PBEsol predicts that alpha-quartz SiO2 has an elastic constant C33 of 92.91 GPa, an elastic constant C44 of 52.92 GPa, a longitudinal acoustic velocity (polycrystalline average) of 5.692 km/s, a transverse elastic wave velocity in the polycrystal of 3.895 km/s and a Debye temperature from elastic constants of 539.7 K. In experiments on it, the C33 is 107.2 GPa (quartz, single crystal, 293 K), the C44 is 57.94 GPa (α-quartz, single crystal, 298 K), the longitudinal speed of sound is 6.05 km/s (quartz), the transverse speed of sound is 4.09 km/s (295 K, Voigt-Reuss-Hill average of measured elastic constants) and the Debye temperature is 602 K (hexagonal, from elastic constants, from elastic data). LDA gives Cd2ZnSSe2 (#8) (biaxial ε∥ = +1%, (100) plane) a calculated bandgap energy of 0.52 eV. PBEsol gives PdAu (#166) (+1% biaxial strain parallel to (0001), zero out-of-plane strain) an average nearest-neighbor distance ⟨dNN⟩ of 2.816 Å, a minimum distance from Au to its nearest neighbors of 2.816 Å and a d_max from Au to its first coordination shell of 2.846 Å. PBEsol gives Mg2PdZn (P4/mmm) (remark: doubtful) an average Fermi velocity of 9.670 10⁵ m/s. PBE predicts that beta-CuCl has a lowest q = 0 optical phonon frequency ν_opt (minus sign if imaginary) of 45.36 cm^-1. r²SCAN predicts that CuRuRhNiAl4 (#25) has an a-axis lattice constant of 2.991 Å, a lattice parameter b of 4.140 Å, a lattice parameter c of 8.285 Å, a calculated density of 7.028 g/cm3, an average nearest-neighbor distance ⟨dNN⟩ of 2.530 Å and a minimum distance from Cu to its nearest neighbors of 2.554 Å. Stillinger-Weber (force field) gives ordered Cd0.5Zn0.5S (#156) (biaxial ε∥ = -4.5%, (0001) plane) a strain energy Es of 40.41 meV per atom and an average in-plane stress (tensile positive) of -6.325 GPa. PBE predicts that AgCu5Al2 (#166) has an electronic density of states near the Fermi level (within about 0.2 eV) of 0.269 states/eV per atom. r²SCAN gives ordered Ta0.6Nb0.4C (#12) an electronic density of states near the Fermi level (within about 0.2 eV) of 0.332 states/eV per atom. r²SCAN gives a sheet of SnGeBi4Se8 (-1.2% biaxial strain in its plane) a strain energy Es of 2.284 meV per atom and a mean in-plane 2D stress (positive = tensile) of -1.379 N/m. PBE+U predicts that Na2YV5O15 (#65) has an enthalpy of formation of -2.43 eV/atom. r²SCAN gives TlNiZrF7 (#63) a calculated E_CBM − E_VBM over the mesh k-points only (may exceed the true Eg, taken as 0 if below 0.1 eV) of 3.06 eV.